formula; space group; case; functional; remark; net spin moment [μ_B/atom]; measured
B27 FeB; -; -; PBE; -; 0.61; saturation moment per atom 0.55 μB (beta-FeB type, 4 K, magnetometry)
Ni2Pd3VSi2Ge; Pm, No. 6; -; PBE; -; 0.16; -
AlTiO3; R3c, No. 161; -; LAK; -; 0.20; -
fcc Ni; -; -; LDA; -; 0.60; saturation moment per atom 0.6 μB (bulk)
ScFeCl6; -; sheet; PBE+U; -; 0.62; -
PdCo (11-20) surface; R-3m, No. 166; 4.0 Å film; LDA; -; 1.13; -
Hg2MnReO6; Fm-3m; -; HSE06; not the ground state; 0.40; -
Bi2MnS4; R-3m, No. 166; -; rev-vdW-DF2; -; 0.71; -
CrOCl; -; 2D sheet; r²SCAN+rVV10; -; 1.00; -
CoZnBr4; -; 2D sheet; HSE06; -; 0.50; -
L10-ordered GaMn (110) surface; -; 13.4 Å film; PBEsol; -; 1.40; -
Cr2MoS6; C2/m; -; PBE+D3(BJ); -; 0.26; -
Ni2PdPt (110) surface; Pmmm, No. 47; 8.7 Å film; r²SCAN; -; 0.67; -
tetrataenite (FeNi); -; (110) surface plane, 10.5 Å film; rVV10; -; 1.64; -
YMn6SnSi3Ge2; P-6m2; -; PBE; -; 0.88; -
TiFeCo2; Fm-3m; -; r²SCAN; -; 1.41; -
bcc Fe (110) surface; Im-3m, No. 229; 22.0 Å film; optB88-vdW; -; 2.28; -
NiSi2; -; (111) slab, about 9 Å thick, with V for the outermost Si; PBEsol; -; 0.29; -
CuLi2O2 (010) surface; Immm, No. 71; 7.4 Å film; r²SCAN; -; 0.20; -
FeCoNi; Imm2; -; PBEsol; -; 1.59; Fe0.333Co0.333Ni0.333 (alloy, Fm-3m): saturation moment per atom 1.702 μB (5 K, SQUID magnetometry)
TiSi; -; (001) slab, about 10 Å thick, with Pt for the outermost Si; AM05; -; 0.07; -
L12 PtFe3 (111) surface; Pm-3m, No. 221; 6.5 Å film; PBE; -; 2.30; -
NbHf2TiO8; C2/m, No. 12; -; r²SCAN; -; 0.08; -
Fe3Ni2; R-3m; -; vdW-DF2; -; 1.83; Fe0.6Ni0.4 (alloy, Fm-3m): saturation moment per atom 1.82 μB